* orthorhombic Cd5ZnP2BiAs (space group Amm2), (001) plane strained biaxially by -1.5%: PBEsol a-axis length 6.611 Å, cell parameter along the b axis 8.468 Å, c-axis lattice parameter 8.533 Å, density 6.767 g/cm3, mean NN distance 2.516 Å, d_min(Cd–first shell) 2.546 Å
* orthorhombic HfZr3O8 (hafnium zirconium oxide) (space group Amm2), (010) plane strained biaxially by +0.5%: PBE CBM effective mass 0.83 m_0
* monoclinic SiTe3S (space group Cm): optB88-vdW (remark: doubtful: it includes the strain energy of another functional's geometry) E_f 0.0 eV/atom
* Hg4STe3 (space group Pmm2): SevenNet-l3i5 (machine-learned potential) E_f -0.1 eV/atom
* monoclinic LiBSe2 (space group Cm): LAK (remark: doubtful: it includes the strain energy of another functional's geometry) E_f -0.5 eV/atom
* CuSbSe2 (space group R3m), at 1 GPa: PBE (remark: doubtful) c-axis lattice parameter 21.43 Å
* monoclinic Cu2Al2Se3Te (space group C2), +1.6% strain applied along the [100] axis: HSE06 calculated lowest direct bandgap 1.935 eV
* orthorhombic Sn9Si7 (tin silicide) (space group Cmm2), (001) plane strained biaxially by +1.6%: LDA average DOS within approximately ±0.4 eV of the Fermi level 0.092 states/eV per atom
* tetragonal Ca2AsVO6 (space group I4/m): PBE (remark: doubtful: the run may have ended in a false, metastable or unconverged electronic or spin state) volume per atom 11 Å3/atom
* trigonal Cd5MgS5Se (space group P3m1): HSE06@PBE calculated energy gap 1.9 eV
* SiSn (space group Fmmm): GFN1-xTB (tight binding) (remark: doubtful: it relaxed to a cell whose proportions differ from the given one's by over 8%; without LO-TO splitting) highest Γ-point phonon frequency 497 cm⁻¹
* tetragonal DyBi2O4F (space group P4/mmm): rSCAN (remark: doubtful: it includes the strain energy of another functional's geometry) E_f -2.4 eV/atom
* trigonal GaAlSb2 (gallium aluminum antimonide) (space group P3m1): MACE-MPA-0+D3(BJ) (machine-learned potential) bulk modulus B_0 58 GPa
* orthorhombic Nb-Co-Cu compound NbCoCu (space group Imma), (001) plane strained biaxially by +1.6%: PBEsol magnetization M 0.1 Bohr magnetons per atom
* tetragonal Mn-Ni-Zn compound Mn2NiZn (space group P4/mmm): PBEsol magnetization M 1.9 Bohr magnetons per atom
* rhombohedral Na2TeCl3Br3 (space group R3m): r²SCAN+rVV10 (remark: doubtful: it includes the strain energy of another functional's geometry) E_f -1.2 eV/atom
* orthorhombic Ge2SSe (space group Pmm2): PET-OMat-S (machine-learned potential) volume per atom 22 Å3/atom
* otavite (cadmium carbonate) (space group R-3c): PBE lowest zone-centre optic mode frequency (negative when imaginary) 94.87 cm⁻¹, average high-frequency dielectric constant 3.322, long-wavelength refractive index n_∞ averaged over polarisation directions 1.823, linear birefringence (e-ray index minus o-ray index) -0.253; vs experiment: refractive index = 1.605 (at 589 nm, along c, tabulated mineral optical data)
* cubic BaZrO3 (space group Pm-3m), +1% uniaxial strain along [111], other dimensions held: PET-OMat-S (machine-learned potential) E(ε) − E(0) 1.257 meV/atom, uniaxial stress (tension positive) 2.586 GPa
* orthorhombic Fe-Co-Ni compound Fe3CoNi (space group Fmm2), (100) plane strained biaxially by -2.4%: PBEsol volume per atom 11 Å3/atom
* cubic CsPbCl3 (space group Pm-3m): PET-OMAD-S (machine-learned potential) speed of sound (longitudinal, polycrystalline) 3.032 km/s, aggregate shear-wave velocity V_S 1.538 km/s, Debye characteristic temperature from elastic data 156.2 K; vs experiment: longitudinal speed of sound = 2.594 km/s (cubic perovskite, 323 K, isotropic Hill average from single-crystal constants, pulse ultrasonic elastic constants), transverse speed of sound = 1.166 km/s (cubic perovskite, 323 K, isotropic Hill average from single-crystal constants, pulse ultrasonic elastic constants), Debye temperature = 119 K (cubic perovskite, single crystal, 323 K, from elastic constants, isotropic Hill average from single-crystal elastic constants, ultrasonic pulse)
* hexagonal Nb-Mo-Al compound NbMoAl6 (space group P-6m2), at 2.5 gigapascals: PBEsol average DOS within approximately ±0.2 eV of the Fermi level 0.631 states/eV per atom
* tetragonal Sr2HfNbO6 (strontium hafnium niobium oxide) (space group I4/m): PBE density 6.609 g/cm3, mean NN distance 2.169 Å, a-axis length 5.751 Å, c-axis lattice parameter 8.244 Å, mean Nb-site bond distance (CN = 6) 2.038 Å
* rutile-type magnesium fluoride, initial symmetry Pnnm: PBE E − E_rutile 0.000 meV/atom